DFT results

Calculations on zabuyelite (dilithium carbonate) (C2/c, #15) ((100) in-plane biaxial strain of -2.25%) with DFT (PBE) yield a cell volume per atom of 9.8 Å3/atom. Measurements on unstrained Li2CO3 (C2/c) find a volume of 9.74 Å³/atom (diffraction).

Calculations on PdIn (Pm$\bar{3}$m, #221) (under uniaxial strain of -1.5% in the [001] direction, other dimensions fixed) with PET-MAD-S 1.6 (machine-learned potential) yield an E(ε) − E(0) of 1.604 meV atom⁻¹ and a stress along the uniaxial loading direction (positive for tension) of -1.954 GPa.

With r²SCAN+D3(BJ), we obtain for Al4TeSeS2 (P3m1, No. 156) a hole eff. mass (directional harmonic avg.) of 0.313 mₑ.

Calculations on Sn$_{4}$S$_{7}$Se (Cm, #8) (-2% uniaxial deformation along [001]) with DFT (LDA) yield a conduction-band effective mass of 0.31 mₑ.

With PET-OMAD-S (machine-learned potential), we obtain for ZnGa$_{2}$ (I4/mcm, #140) a cell volume per atom of 16.7 Å3/atom.

With DFT (r2SCAN), we obtain for HfTi$_{2}$VSi$_{4}$ (Pmm2, #25) (8 GPa) a cell length a of 3.537 angstrom, a cell parameter along the b axis of 7.302 angstrom, a length of lattice vector c of 4.446 angstrom, a crystal density of 6.327 g/cm3, an average nearest-neighbor distance of 2.531 angstrom and a shortest Ti–X distance (X in the first shell) of 2.483 angstrom.

With WC, we obtain for Cu$_{6}$SeS$_{5}$ (Cm, #8) an average DOS within approximately ±0.4 eV of the Fermi level of 0.347 states/eV per atom.

Calculations on a two-dimensional (2D) nanosheet of BaSiCS (fixed PbSiCS cell) with DFT (r2SCAN) (remark: doubtful) yield an ionization potential of 4.87 eV.